Calculated properties

Sb₂Se₂Te (R-3m) | PET-MAD-S 1.6+D3(BJ) (machine-learned potential) (remark: without LO-TO splitting) | ω_max(Γ): 206 cm^-1
Au₇Gd₃Pt₄ (Pnnm) | PBE+U | net spin moment: 1.54 μB per atom
Ge2CO6 (C222) | revPBE (remark: doubtful) | mh* (harmonic average over directions): 3.193 m_e
zinc-blende SZn (F-43m), under uniaxial strain of +1.6% in the [001] direction | Stillinger-Weber (force field) (remark: without LO-TO splitting) | ω_max(Γ): 472 cm^-1 [lab value: unstrained SZn (F-43m): highest zone-centre phonon = 277.5 cm⁻¹ (16 K, Raman scattering)]
Ni5S8 (C2/m), -1% biaxial strain in the (001) plane | MACE-MPA-0 (machine-learned potential) | E(ε) − E(0): 1.278 meV atom⁻¹ | average of the two in-plane principal stresses (tension taken as positive): -1.310 GPa
ordered V₃Ge₀.₅Si₀.₅ (Pm-3), under uniaxial strain of -1% in the [001] direction | PET-OMat-S (machine-learned potential) | atomic volume: 13.2 Å^3/atom
MgHg2O3 (Cmc21) | MACE-MPA-0 (machine-learned potential) | bulk modulus: 91 GPa
cubic AlLaO₃ (Pm-3m), +2.4% biaxial strain in (001), no Poisson relaxation | HSE06@PBE | calculated bandgap: 4.85 eV [lab value: unstrained AlLaO3 (amorphous): band gap = 5.6 eV]
ordered Ga₀.₅Al₀.₅As₀.₅Sb₀.₅ (R3m), +4.5% shear, axes [0001] and [1-100] | PBE | E(ε) − E(0): 4.761 meV atom⁻¹ | τ: 1.240 GPa
Cu2O (Pn-3m) | r2SCAN | me*: 0.92 m_e [lab value: electron mass = 0.96 m_e]
Li₄O₆TaY (C2), +2.4% [100] uniaxial strain, lateral dimensions fixed | PBEsol | calculated bandgap: 3.96 eV
Ge₂N₄Sn (Pm) | r2SCAN | calculated bandgap: 1.49 eV
C₄Cs₄CuRh (P-3m1) | PBEsol | E_form: 0.20 eV/atom
Cl₃CsCu₂ (Cmcm), biaxially strained by +1.5% in the (001) plane | r2SCAN | maximum distance from Cs to its first-shell neighbors: 3.620 Å | ε⊥ (normal to the (001) plane): -1.206 %
NbCl5 (P21/c) | PBE+D3(BJ) | ΔE (vs. I4/m phase): -52.77 meV atom⁻¹
TaMoSe4 (Cm), +1% biaxial strain in the (100) plane | PBE+D3(BJ) | density of states N(E) averaged over approximately EF ± 0.2 eV: 0.521 states/eV per atom | E(ε) − E(0): 2.485 meV atom⁻¹ | average of the two in-plane principal stresses (tension taken as positive): 2.025 GPa